DFT results

Compound	Space group	Case	measured	Functional	Remark	Result
Na2MoSe4	P-62m	-	-	MACE-MPA-0 (machine-learned potential)	doubtful: it relaxed to a cell whose proportions differ from the given one's by over 8%; without LO-TO splitting	highest zone-center phonon 250 cm-1
NbWSe3Te	P3m1	+3% biaxial strain in the (0001) plane	-	PBE+D3(BJ)	-	lattice constant a 3.488 Å; lattice constant c 12.83 Å; density 7.878 g/cm³; mean distance to the nearest neighbour 2.614 Å; shortest distance from W to its first shell of neighbours 2.579 Å; longest distance from W to its first shell of neighbours 2.579 Å
AgAl5	C2/m	-	-	DFT-PBE	-	lowest optical phonon at the zone centre (negative if imaginary) 76.38 cm⁻¹
xenotime-type ScPO4	-	-	-	DFT-PBEsol	doubtful	hole mass (harmonic mean over directions) 2.432 m_e
Mn3CoNi4	Cmmm	+1.6% biaxial strain in the (001) plane	-	vdW-DF	-	magnetic moment 1.84 μB/atom
CaO	-	(001) biaxial strain, ε = +3%	unstrained CaO (NaCl type, Fm-3m): static permittivity = 11.8	r2SCAN+D3(BJ)-ATM	-	static dielectric constant 17.1
Sn2BiNbO6	Pmm2	-	-	DFT-PBEsol	-	formation energy -1.68 eV/atom
SnSiC2	P63mc	ε_[0001] = -1.5%, uniaxial	-	DFT-PBE	-	mean transverse strain 0.219 %
Sc2O2S	I4/mmm	on the lattice of Sc2O2Se	-	LDA (VWN)	-	hole mass (harmonic mean over directions) 0.644 m_e
chalcopyrite MgSiAs2	-	-	-	DFT-PBE	-	hole mass (harmonic mean over directions) 0.226 m_e
K3Ta2NbO9	P4/mmm	(110) biaxial strain, ε = -1%	-	HSE06@PBE	-	calculated smallest direct gap 4.124 eV
Ni2InVO6	R3	-	-	PBE+U	-	formation energy -1.77 eV/atom
ScCu2	I4/mmm	external pressure of 15 GPa	-	DFT-PBEsol	-	lowest optical phonon at the zone centre (negative if imaginary) 202.1 cm⁻¹
Sc2H3P3O9	P63/m	(0001) biaxial strain, ε = -1.5%	-	DFT (LDA)	-	calculated band gap 4.52 eV
Li6CaCl8	Fm-3m	-	-	MACE-MPA-0 (machine-learned potential)	-	bulk modulus 30 GPa
BaS2	I4/mmm	-	-	DFT-PBEsol	-	lowest optical phonon at the zone centre (negative if imaginary) 45.14 cm⁻¹
MgTe	P6422	-	MgTe (F-43m): band gap = 3.6 eV	GW (G₀W₀@PBE)	-	calculated band gap 2.62 eV
Ge5STe4	Cm	(001) biaxial strain, ε = +2.4%	-	DFT (LDA)	doubtful: the gap is so narrow that the bands may be inverted	hole mass (harmonic mean over directions) 0.309 m_e
trigonal YOF	-	initial space group R-3m	volume = 13.10 Å³/atom (diffraction)	SevenNet-l3i5 (machine-learned potential)	-	volume 13.6 Å³/atom
MnCd2S3	I-4m2	-	-	DFT-PBE	doubtful	hole mass (harmonic mean over directions) 1.615 m_e
Cs2ClBr	P4/mmm	(001)-plane biaxial strain: +3%, cell clamped out of plane	-	DFT-HSE06	-	calculated smallest direct gap 5.750 eV
In4ScAlN6	P3m1	external pressure of 5 GPa	-	PET-OMat-S (machine-learned potential)	-	volume 14.4 Å³/atom
Na3As	P63/mmc	-	volume = 25.17 Å³/atom (diffraction)	MACE-MPA-0 (machine-learned potential)	-	volume 25.4 Å³/atom
ScInGa2O6	R3	-	-	WC	doubtful: it includes the strain energy of another functional's geometry	formation energy -2.22 eV/atom